With PET-OMAD-S+D3(BJ) (machine-learned potential), we obtain for RbKHgO2 in I4mm (-2.4% uniaxial strain along [001]) a mean atomic volume of 21.3 Å³/atom. Calculations on wurtzite InP in P63mc (-1% uniaxial strain along [0001]) with Vashishta (force field) yield a mean atomic volume of 25.7 Å³/atom. Measurements on unstrained InP (F-43m) find a volume of 25.03 Å³/atom (diffraction). Calculations on hexagonal InGaS$_{2}$ in P6$_{3}$mc with r2SCAN+D3(BJ) yield a mean atomic volume of 23.8 Å³/atom. With r2SCAN, we obtain for FeSi-type RuSi in P2$_{1}$3 a mean atomic volume of 13.1 Å³/atom. Calculations on monoclinic GeSSe in C2 (ordered variant in I212121) with PET-OMAD-S (machine-learned potential) yield a mean atomic volume of 24.9 Å³/atom. With GFN1-xTB (tight binding), we obtain for CaF2-type NiSi$_{2}$ (pressurized to 4 GPa) a mean atomic volume of 14.4 Å³/atom. In experiments on NiSi2 (Fm-3m) at ambient pressure, the volume is 13.17 Å³/atom (diffraction). Calculations on orthorhombic SnO$_{2}$ in Fddd with PBEsol yield a mean atomic volume of 22.7 Å³/atom. As measured, SnO2 (P42/mnm) has a volume of 11.91 Å³/atom (diffraction). With PBE, we obtain for cubic K$_{8}$SeO$_{3}$ in Pm$\bar{3}$m a mean atomic volume of 26.7 Å³/atom. With PET-OMAD-S (machine-learned potential), we obtain for rhombohedral SnSiC$_{2}$ in R3m (biaxially strained by +1.6% in the (0001) plane) a mean atomic volume of 13.4 Å³/atom. Calculations on tetragonal SrMgTi$_{2}$O$_{6}$ in I4mm with PBEsol yield a mean atomic volume of 12.4 Å³/atom. Calculations on hexagonal ZrBeSi in P6$_{3}$/mmc (biaxially strained by -1.5% in the (10$\bar{1}$0) plane) with r2SCAN yield a mean atomic volume of 14.2 Å³/atom. With RPBE, we obtain for trigonal CuIn$_{2}$ in P$\bar{3}$m1 (pressurized to 4 GPa) a mean atomic volume of 20.6 Å³/atom. With LDA, we obtain for fcc Ru a mean atomic volume of 13.1 Å³/atom. In the lab, Ru (P63/mmc) shows a volume of 13.57 Å³/atom (diffraction). With PET-OMat-S (machine-learned potential), we obtain for cubic FeCoMn$_{2}$ in Fm$\bar{3}$m a mean atomic volume of 11.2 Å³/atom. With PBE, we obtain for paraelectric LiNbO$_{3}$ (biaxially strained by +0.5% in the (0001) plane) a mean atomic volume of 10.9 Å³/atom. Experiment gives unstrained LiNbO3 (R-3c) a volume of 10.29 Å³/atom (diffraction). Calculations on rhombohedral PbAs$_{2}$O$_{2}$Te$_{2}$ in R$\bar{3}$m with r2SCAN+rVV10 yield a mean atomic volume of 21.1 Å³/atom. Calculations on SnMoS3Te in P3m1 with LDA yield a mean atomic volume of 20.8 Å³/atom. With PBE, we obtain for magnetite (Fe$_{3}$O$_{4}$) in Fd$\bar{3}$m (-1.2% axial strain in the [111] direction) (remark: not the ground state; doubtful: the cells may be in different spin or electronic states, so their differences needn't come from the stated change) a mean atomic volume of 10.7 Å³/atom. Experimentally, unstrained Fe3O4 (Fd-3m) has a volume of 10.56 Å³/atom (diffraction). Calculations on ScTaO4 in P-4m2 with r2SCAN+D3(BJ) yield a mean atomic volume of 10.4 Å³/atom. Calculations on monoclinic YScIn$_{2}$N$_{4}$ in C2/m with SevenNet-l3i5 (machine-learned potential) yield a mean atomic volume of 13.1 Å³/atom. With MACE-MPA-0 (machine-learned potential), we obtain for tetragonal LaOF in P4/nmm (-1.2% axial strain in the [110] direction) a mean atomic volume of 16.3 Å³/atom. In experiments on unstrained LaOF (P4/nmm), the volume is 16.32 Å³/atom (diffraction). With PBE+U, we obtain for hexagonal Gd$_{8}$CoHg$_{3}$ in P6$_{3}$mc a mean atomic volume of 27.8 Å³/atom. Calculations on orthorhombic InGaAsSb in Pmm2 (biaxially strained by +1.5% in the (001) plane) with PET-OMAD-S (machine-learned potential) yield a mean atomic volume of 28.8 Å³/atom. Calculations on tetragonal Ni$_{2}$Zn$_{2}$SbAs in P4mm (-1% axial strain in the [001] direction) with PBEsol yield a mean atomic volume of 14.5 Å³/atom.